r2SCAN+U predicts that hexagonal NiTlF3 (remark: without LO-TO splitting) has a highest zone-center phonon frequency of 508 cm⁻¹.
DFT-r2SCAN predicts that NaLi3GeO4 (I41/a) (remark: without LO-TO splitting) has a highest zone-center phonon frequency of 807 cm⁻¹.
DFT-r2SCAN predicts that ZrMg4N4 (P-1) (remark: without LO-TO splitting) has a highest zone-center phonon frequency of 759 cm⁻¹.
DFT-r2SCAN gives Pb2BaBrF5 (P4/nmm) (remark: without LO-TO splitting) a highest zone-center phonon frequency of 380 cm⁻¹.
r2SCAN+U predicts that Ca2MnSbO6 (P-1) (remark: without LO-TO splitting) has a highest zone-center phonon frequency of 732 cm⁻¹.
r2SCAN+U gives NiMnSe2O8 (P-3m1) (remark: has imaginary modes; without LO-TO splitting) a highest zone-center phonon frequency of 964 cm⁻¹.
r2SCAN+U predicts that MoVTiO6 (P4_2nm) (remark: has imaginary modes; without LO-TO splitting) has a highest zone-center phonon frequency of 790 cm⁻¹.
DFT-r2SCAN gives HoLiSe2 (R-3m) (remark: without LO-TO splitting) a highest zone-center phonon frequency of 250 cm⁻¹.
r2SCAN+U gives RuFe2Sr3O9 (P-3m1) (remark: has imaginary modes; without LO-TO splitting) a highest zone-center phonon frequency of 773 cm⁻¹.
r2SCAN+U predicts that Ba6Ni7F26 (Immm) (remark: has imaginary modes; without LO-TO splitting) has a highest zone-center phonon frequency of 510 cm⁻¹.
DFT-r2SCAN gives CsH3P2O6 (P-1) (remark: without LO-TO splitting) a highest zone-center phonon frequency of 2875 cm⁻¹.
DFT-r2SCAN gives WRu7 (P-6m2) (remark: without LO-TO splitting) a highest zone-center phonon frequency of 246 cm⁻¹.
DFT-r2SCAN gives quartz-type boron arsenate (P3_121) (remark: without LO-TO splitting) a highest zone-center phonon frequency of 1115 cm⁻¹.
DFT-r2SCAN gives InF3 (indium(III) fluoride) (Pm-3m) (remark: without LO-TO splitting) a highest zone-center phonon frequency of 549 cm⁻¹.
In the lab, NaI (Fm-3m) shows a highest zone-centre phonon of 115 cm⁻¹ (film, far-infrared transmission). r2SCAN+rVV10 predicts that NaI (Fm-3m) (remark: without LO-TO splitting) has a highest zone-center phonon frequency of 126 cm⁻¹.
DFT-r2SCAN predicts that Ag2SrGeSeS3 (P1) (remark: without LO-TO splitting) has a highest zone-center phonon frequency of 385 cm⁻¹.
DFT-r2SCAN gives NaCl-type gadolinium phosphide (remark: without LO-TO splitting) a highest zone-center phonon frequency of 211 cm⁻¹.
DFT-r2SCAN predicts that Y3Si6N11 (P4bm) (remark: without LO-TO splitting) has a highest zone-center phonon frequency of 1194 cm⁻¹.
DFT-r2SCAN predicts that PdFeHf2Sb2 (I-42d) (remark: without LO-TO splitting) has a highest zone-center phonon frequency of 260 cm⁻¹.
As measured, LiAsF6 (R-3) has a highest zone-centre phonon of 712 cm⁻¹ (powder, infrared absorption). DFT-r2SCAN predicts that LiAsF6 (lithium hexafluoroarsenate) (R-3) (remark: without LO-TO splitting) has a highest zone-center phonon frequency of 684 cm⁻¹.
DFT-r2SCAN predicts that SnBa3Sb2O9 (P-3m1) (remark: has imaginary modes; without LO-TO splitting) has a highest zone-center phonon frequency of 541 cm⁻¹.
DFT-r2SCAN gives BiAlPd2Zr2 (I-42d) (remark: without LO-TO splitting) a highest zone-center phonon frequency of 291 cm⁻¹.
r2SCAN+rVV10 predicts that ordered Zr0.5Ti0.5S3 (Pm) (remark: without LO-TO splitting) has a highest zone-center phonon frequency of 573 cm⁻¹.
r2SCAN+U predicts that MnAl2Sb2P6O24 (R-3) (remark: without LO-TO splitting) has a highest zone-center phonon frequency of 1297 cm⁻¹.
DFT-r2SCAN gives MgCa2TeO6 (C2/m) (remark: without LO-TO splitting) a highest zone-center phonon frequency of 765 cm⁻¹.
r2SCAN+rVV10 predicts that Ba3Se2S (C2/c) (remark: without LO-TO splitting) has a highest zone-center phonon frequency of 189 cm⁻¹.
r2SCAN+U predicts that Ni2V2O7 (C2/m) (remark: without LO-TO splitting) has a highest zone-center phonon frequency of 923 cm⁻¹.
DFT-r2SCAN predicts that RbH5P2O8 (rubidium pentahydrogen diphosphate) (C2/c) (remark: has imaginary modes; without LO-TO splitting) has a highest zone-center phonon frequency of 3101 cm⁻¹.
DFT-r2SCAN predicts that ordered Ga0.5Al0.5P (R3m) (remark: without LO-TO splitting) has a highest zone-center phonon frequency of 442 cm⁻¹.
r2SCAN+rVV10 predicts that Y2Te2Se (Ibam) (remark: has imaginary modes; without LO-TO splitting) has a highest zone-center phonon frequency of 232 cm⁻¹.
DFT-r2SCAN gives Bi4Ti3O12 (bismuth titanate) (Cc) (remark: without LO-TO splitting) a highest zone-center phonon frequency of 860 cm⁻¹.
DFT-r2SCAN gives SnZnCuO4 (Imma) (remark: without LO-TO splitting) a highest zone-center phonon frequency of 659 cm⁻¹.